Simulation summary

Calculations on MgPb₃S₂SeTe (I4mm) with r2SCAN meta-GGA yield a calculated density of 6.752 g/cm³, a mean distance to the closest neighbouring atom of 2.778 Å, an a of 6.005 Å, a unit-cell edge length c of 25.00 Å, a Pb–neighbour distance averaged over the 6 closest atoms of 3.081 Å and a Mg–neighbour distance averaged over the 6 closest atoms of 3.004 Å.
Calculations on Zr₄VIrGa₂ (I4/mmm) with r2SCAN meta-GGA yield a calculated density of 8.485 g/cm³, a mean distance to the closest neighbouring atom of 2.845 Å, an a of 4.726 Å, a unit-cell edge length c of 13.10 Å, a Zr–neighbour distance averaged over the 14 closest atoms of 3.066 Å and a V–neighbour distance averaged over the 14 closest atoms of 3.033 Å.
Calculations on Be3HgTeS3 (R3m) with HSE06 hybrid DFT yield a calculated density of 4.965 g/cm³, a mean distance to the closest neighbouring atom of 2.232 Å, an a of 7.547 Å, a unit-cell edge length c of 9.181 Å, a Te–neighbour distance averaged over the 4 closest atoms of 2.464 Å and a S–neighbour distance averaged over the 4 closest atoms of 2.268 Å.
Calculations on ScNbFeSiGe (Cm) with r2SCAN meta-GGA yield a calculated density of 6.271 g/cm³, a mean distance to the closest neighbouring atom of 2.430 Å, an a of 9.931 Å, a b-axis lattice constant of 3.806 Å, a unit-cell edge length c of 9.325 Å and a lattice angle β of the conventional cell of 117.8 °.
Calculations on Pd₃Ni₅ (Cmmm) with GGA-PBEsol yield a calculated density of 10.53 g/cm³, a mean distance to the closest neighbouring atom of 2.536 Å, an a of 7.178 Å, a b-axis lattice constant of 7.350 Å, a unit-cell edge length c of 3.663 Å and a Pd–neighbour distance averaged over the 12 closest atoms of 2.582 Å.
Calculations on Ba₃Fe₂SnO₉ (P3̄m1) with r2SCAN meta-GGA yield a calculated density of 6.774 g/cm³, a mean distance to the closest neighbouring atom of 2.137 Å, an a of 5.666 Å, a unit-cell edge length c of 6.935 Å and a Ba–neighbour distance averaged over the 12 closest atoms of 2.833 Å.
With r2SCAN meta-GGA, we obtain for In4GaAlN3As3 (Cm) a calculated density of 5.824 g/cm³, a mean distance to the closest neighbouring atom of 2.167 Å, an a of 6.534 Å, a b-axis lattice constant of 11.29 Å, a unit-cell edge length c of 6.357 Å and a lattice angle β of the conventional cell of 90.26 °.
With r2SCAN meta-GGA, we obtain for Zr8OsRu (P-1) a calculated density of 8.164 g/cm³, a mean distance to the closest neighbouring atom of 2.824 Å, an a of 5.840 Å, a b-axis lattice constant of 5.840 Å, a unit-cell edge length c of 6.622 Å and a Ru–neighbour distance averaged over the 8 closest atoms of 2.826 Å.
Calculations on Sc3UCo6Ge2 (P3m1) with GGA-PBEsol yield a calculated density of 8.829 g/cm³, a mean distance to the closest neighbouring atom of 2.497 Å, an a of 5.011 Å, a unit-cell edge length c of 7.541 Å, a U–neighbour distance averaged over the 16 closest atoms of 2.885 Å and a Sc–neighbour distance averaged over the 16 closest atoms of 2.893 Å.
Calculations on Sr₂Ca₃IrPd (P1̄) with r2SCAN meta-GGA yield a calculated density of 4.551 g/cm³, a mean distance to the closest neighbouring atom of 2.970 Å, an a of 6.602 Å, a b-axis lattice constant of 8.469 Å, a unit-cell edge length c of 8.858 Å and an Ir–neighbour distance averaged over the 9 closest atoms of 3.207 Å.
Calculations on Sc₁₀SbAs₇Se₂ (Pm) with r2SCAN meta-GGA yield a calculated density of 4.961 g/cm³, a mean distance to the closest neighbouring atom of 2.707 Å, an a of 8.713 Å, a b-axis lattice constant of 5.522 Å, a unit-cell edge length c of 8.723 Å and a lattice angle β of the conventional cell of 90.02 °.
With r2SCAN meta-GGA, we obtain for Sn₂CdTe₃ (Fmmm) a calculated density of 6.566 g/cm³, a mean distance to the closest neighbouring atom of 3.062 Å and a Te–neighbour distance averaged over the 6 closest atoms of 3.138 Å.
With r2SCAN+D3(BJ), we obtain for InSb₂S₄Cl (C2/m) a calculated density of 4.474 g/cm³, a mean distance to the closest neighbouring atom of 2.535 Å, an a of 19.88 Å, a b-axis lattice constant of 3.845 Å, a unit-cell edge length c of 11.51 Å and a lattice angle β of the conventional cell of 118.3 °. Experimentally, it has a = 19.877, b = 3.852, c = 11.484 Å (293 K, X-ray diffraction, on the paper's own axes).
With r2SCAN meta-GGA, we obtain for PbSi7C2 (Cm) a calculated density of 4.084 g/cm³, a mean distance to the closest neighbouring atom of 2.123 Å and a Pb–neighbour distance averaged over the 4 closest atoms of 2.424 Å.
With GGA-PBEsol, we obtain for ordered Mg₀.₇₅Zn₀.₂₅S₀.₇₅Te₀.₂₅ (Pm) a calculated density of 3.143 g/cm³, a mean distance to the closest neighbouring atom of 2.423 Å, an a of 6.566 Å, a b-axis lattice constant of 4.121 Å, a unit-cell edge length c of 7.069 Å and a lattice angle β of the conventional cell of 90.61 °.
Calculations on Bi₂TeSe₃Cl₈ (P1) with HSE06+D3 yield a calculated density of 3.940 g/cm³, a mean distance to the closest neighbouring atom of 2.560 Å, an a of 7.256 Å, a b-axis lattice constant of 7.321 Å, a unit-cell edge length c of 8.766 Å and a Te–neighbour distance averaged over the 2 closest atoms of 2.489 Å.
Calculations on SiGeSb2Se6 (R3) with r2SCAN+D3(BJ) yield a calculated density of 5.118 g/cm³, a mean distance to the closest neighbouring atom of 2.435 Å, an a of 6.729 Å, a unit-cell edge length c of 20.31 Å, a Si–neighbour distance averaged over the 4 closest atoms of 2.288 Å and a Ge–neighbour distance averaged over the 4 closest atoms of 2.370 Å.
Calculations on ordered K₁.₇₅Rb₀.₂₅PdSSe (P1) with r2SCAN meta-GGA yield a calculated density of 3.927 g/cm³, a mean distance to the closest neighbouring atom of 2.766 Å, an a of 8.186 Å, a b-axis lattice constant of 8.197 Å, a unit-cell edge length c of 8.211 Å and a Rb–neighbour distance averaged over the 11 closest atoms of 3.493 Å.
Calculations on potassium trifluoroargentate(II) (Pm3̄m) with r2SCAN meta-GGA yield a calculated density of 4.218 g/cm³, a mean distance to the closest neighbouring atom of 2.336 Å, an a of 4.314 Å and a K–neighbour distance averaged over the 12 closest atoms of 3.051 Å.
With HSE06 hybrid DFT, we obtain for CsRb3Cd2Pb2 (Pm) a calculated density of 4.705 g/cm³, a mean distance to the closest neighbouring atom of 3.421 Å, an a of 7.290 Å, a b-axis lattice constant of 6.927 Å, a unit-cell edge length c of 7.476 Å and a lattice angle β of the conventional cell of 105.9 °.
With HSE06 hybrid DFT, we obtain for SrScAgTe₃ (Cmcm) a calculated density of 5.912 g/cm³, a mean distance to the closest neighbouring atom of 2.893 Å, an a of 4.342 Å, a b-axis lattice constant of 14.53 Å, a unit-cell edge length c of 11.10 Å and an Ag–neighbour distance averaged over the 4 closest atoms of 2.757 Å.
With r2SCAN meta-GGA, we obtain for Fe₄PdPt₄ (I4/mmm) a calculated density of 14.46 g/cm³, a Pd–neighbour distance averaged over the 12 closest atoms of 2.740 Å and a Pt–neighbour distance averaged over the 12 closest atoms of 2.720 Å.
Calculations on Ta3V3Co10 (Imm2) with GGA-PBEsol yield a calculated density of 11.28 g/cm³, a mean distance to the closest neighbouring atom of 2.429 Å, an a of 6.803 Å, a b-axis lattice constant of 7.405 Å, a unit-cell edge length c of 7.513 Å and a V–neighbour distance averaged over the 12 closest atoms of 2.564 Å.
With r2SCAN meta-GGA, we obtain for Pb₆Te₃SeBr₄ (P1) a calculated density of 6.402 g/cm³, a mean distance to the closest neighbouring atom of 3.043 Å, an a of 7.836 Å, a b-axis lattice constant of 9.052 Å, a unit-cell edge length c of 9.143 Å and a Te–neighbour distance averaged over the 5 closest atoms of 3.192 Å.